Computed values

NbSn2Te6 (C2/m) was studied in SCAN (remark: doubtful: it includes the strain energy of another functional's geometry), where its E_f equals -0.2 eV atom⁻¹.
Within WC, thallium pyrovanadate (Tl4V2O7) (P-3m1, trigonal) (remark: doubtful: it includes the strain energy of another functional's geometry) is found to have an E_f of -1.7 eV atom⁻¹.
Within PET-OMat-S (machine-learned potential), Al6P5As (P3m1) is found to have an E_f of -0.6 eV atom⁻¹.
In the lab, SiO2 (C2/c) shows a formation enthalpy of -906 kJ/mol (coesite). coesite (silica) was studied in DFT (PBEsol), where its E_f equals -2.8 eV atom⁻¹.
Ta5P6 (P63/mcm, hexagonal) was studied in DFT-LDA (remark: doubtful: it includes the strain energy of another functional's geometry), where its E_f equals -0.6 eV atom⁻¹.
IrTaSi2 (Pmn21, orthorhombic) was studied in r2SCAN meta-GGA (remark: doubtful: it includes the strain energy of another functional's geometry), where its E_f equals -0.4 eV atom⁻¹.
Within TPSS, ordered In0.5Al0.5P0.5As0.5 (P3m1, trigonal) is found to have an E_f of -0.3 eV atom⁻¹.
Within MACE-MPA-0 (machine-learned potential), Cd3SeTe2 (Imm2, orthorhombic) is found to have an E_f of -0.5 eV atom⁻¹.
ordered PbS0.5Se0.5 (P4/mmm, tetragonal) was studied in DFT (PBEsol), where its E_f equals -0.6 eV atom⁻¹.
Within SevenNet-l3i5 (machine-learned potential), Ga3In4As7 (R3m, rhombohedral) (R3m-type order, 29% pairs of dissimilar atoms) is found to have an E_f of -0.3 eV atom⁻¹.
Within PET-OMat-S (machine-learned potential), B3AsSb2 (I-4m2, tetragonal) is found to have an E_f of 0.3 eV atom⁻¹.
ordered SnZr0.5Ti0.5O3 (R3m, rhombohedral) was studied in DFT (PBEsol), where its E_f equals -2.4 eV atom⁻¹.
Within rSCAN, MoNbSSe3 (P3m1, trigonal) (remark: doubtful: it includes the strain energy of another functional's geometry) is found to have an E_f of -0.9 eV atom⁻¹.
Within rSCAN, B2NAs (R3m, rhombohedral) (remark: doubtful: it includes the strain energy of another functional's geometry) is found to have an E_f of 0.1 eV atom⁻¹.
Within DFT (PBEsol), ordered AlP0.5As0.5 (R3m, rhombohedral) is found to have an E_f of -0.5 eV atom⁻¹.
TiNiLa2O6 (Fm-3m, cubic) was studied in r2SCAN meta-GGA (remark: not the ground state), where its E_f equals -3.1 eV atom⁻¹.
Within DFT (PBE), ordered In0.5Ga0.5As0.5Sb0.5 (Pmm2, orthorhombic) (remark: doubtful: it includes the strain energy of another functional's geometry) is found to have an E_f of -0.2 eV atom⁻¹.
LuInO3 (C2/m) was studied in DFT (PBE), where its E_f equals -2.6 eV atom⁻¹.
A sheet of Ta2NiS5 was studied in r2SCAN meta-GGA, where its E_f equals -1.1 eV atom⁻¹.
Cu5CoPdMn (Pmm2, orthorhombic) was studied in PET-OMat-S (machine-learned potential), where its E_f equals 0.0 eV atom⁻¹.
Within MS2, ScAlO3 (P3m1, trigonal) (remark: doubtful: it includes the strain energy of another functional's geometry) is found to have an E_f of -3.3 eV atom⁻¹.
ordered Hf0.5Zr0.5N (C2/m, monoclinic) was studied in DFT (PBEsol), where its E_f equals -2.0 eV atom⁻¹.
Within DFT (PBE), Mn13Er2TmB2 (Cmmm, orthorhombic) is found to have an E_f of 0.0 eV atom⁻¹.
Within r2SCAN meta-GGA, Hf3GeO8 (Pmmm) is found to have an E_f of -3.3 eV atom⁻¹.
ordered AlP0.6As0.4 (I-4m2, tetragonal) was studied in PET-MAD-S 1.6 (machine-learned potential), where its E_f equals -0.7 eV atom⁻¹.
MnFeCoIn (F-43m) was studied in optB88-vdW, where its E_f equals 0.2 eV atom⁻¹.
Within DFT (PBEsol), Hf4MoN5 (R-3m) (remark: doubtful: it includes the strain energy of another functional's geometry) is found to have an E_f of -1.8 eV atom⁻¹.
Cd3S2Se (P3m1) was studied in PBE+D3(BJ) (remark: doubtful: it includes the strain energy of another functional's geometry), where its E_f equals -0.7 eV atom⁻¹.
Within DFT (PBEsol), SnSi2O6 (C2, monoclinic) is found to have an E_f of -2.3 eV atom⁻¹.
RuMoN2 (Pnnm, orthorhombic) was studied in DFT (PBE), where its E_f equals 0.1 eV atom⁻¹.
In experiments on Ga2La (P6/mmm), the formation enthalpy is -208 kJ/mol (give or take 0.025, by direct synthesis calorimetry). Within r2SCAN meta-GGA, Ga2La (P6/mmm, hexagonal) is found to have an E_f of -0.8 eV atom⁻¹.
ordered Mg0.5Zn0.5O (Imma, orthorhombic) was studied in DFT (PBE) (remark: doubtful: it includes the strain energy of another functional's geometry), where its E_f equals -1.9 eV atom⁻¹.